crystal & symmetry & case & theory & remark & calculated lowest direct bandgap [eV] & lab value \\
\hline
WMoO6 & P4mm & at 4.5 GPa & PBE0@PBE & - & 2.437 & - \\
La2ZnTiO6 & R-3 & - & DFT-PBEsol & - & 3.024 & La2ZnTiO6 (P21/c): band gap = 3.9 eV (powder, diffuse reflectance) \\
Pb₂ZrTiO₆ & Pmm2, orthorhombic & +1% biaxial strain parallel to (001), zero out-of-plane strain & hybrid DFT (HSE06) & - & 3.629 & - \\
monoclinic HfO2 & P21/c & - & PBE0@PBE & - & 6.672 & smallest direct gap = 5.61 eV (monoclinic, powder, 300 K, diffuse reflectance) \\
MgZnSi₂N₄ & Pc, monoclinic & -1.2% uniaxial deformation along [010] & hybrid DFT (HSE06) & - & 5.541 & - \\
SrTiO₃ & Amm2, orthorhombic & +2% equibiaxial strain in (010) & HSEsol & - & 4.076 & unstrained SrTiO3 (cubic perovskite, Pm-3m): smallest direct gap = 3.77 eV (single crystal, 300 K, spectroscopic ellipsometry) \\
cubic PbTiO₃ & Pm3̄m, cubic & 8 GPa & GLLB-SC & - & 3.006 & - \\
Al₅As₄Sb & I4̄m2, tetragonal & - & PBE+D3(BJ) & - & 1.234 & - \\
monoclinic ZrO2 & P21/c & - & LAK & - & 4.381 & smallest direct gap = 5.3 eV (monoclinic, electron energy loss spectroscopy) \\
Lu₂ZnS₄ & Fd3̄m, cubic & - & LAK & - & 1.588 & Lu2ZnS4 (olivine type, Pnma): band gap = 3.7 eV \\
SnSi₃ & P4̄m2, tetragonal & at the lattice parameters of GeSi₃ & DFT-PBE & doubtful: the gap is so narrow that the bands may be crossed or inverted & 0.356 & - \\
YNbO₄ & P4̄m2, tetragonal & - & GW (G0W0 from PBE) & - & 3.241 & YNbO4 (monoclinic fergusonite, C2/c): band gap = 4.55 eV (powder, UV-vis diffuse reflectance) \\
ZnTe & F4̄3m, cubic & +2% equibiaxial strain in (001) & DFT (r2SCAN) & - & 1.595 & unstrained ZnTe (F-43m): band gap = 2.26 eV (298 K) \\
Al₂SeS & P3m1, trigonal & 4.5 GPa & DFT (LDA) & - & 2.174 & - \\
Ge4SSe3 & Pm & - & rev-vdW-DF2 & - & 0.970 & - \\
Ge₃Si₇ & Cm, monoclinic & -2.4% uniaxial deformation along [010] & HSE06@PBE & - & 1.116 & - \\